{"formula": "Au2CoSn", "sg": "P4/mmm, no. 123", "xc": "HSE", "remark": "doubtful: the run may have ended in a false, metastable or unconverged electronic or spin state", "magnetization M [μB/atom]": 0.57}
{"formula": "MnPd2Al4", "sg": "R-3m, no. 166", "xc": "HSE", "magnetization M [μB/atom]": 0.54}
{"formula": "TaMnRhPt", "sg": "Pmmm, no. 47", "case": "FM configuration", "xc": "r²SCAN", "magnetization M [μB/atom]": 0.70}
{"formula": "L12 MnPt3", "sg": "Pm-3m", "case": "spins up-up-down-down", "xc": "r²SCAN", "magnetization M [μB/atom]": 0.00, "lab value": "MnPt3 (Pm-3m): saturation moment per atom = 1.01 μB"}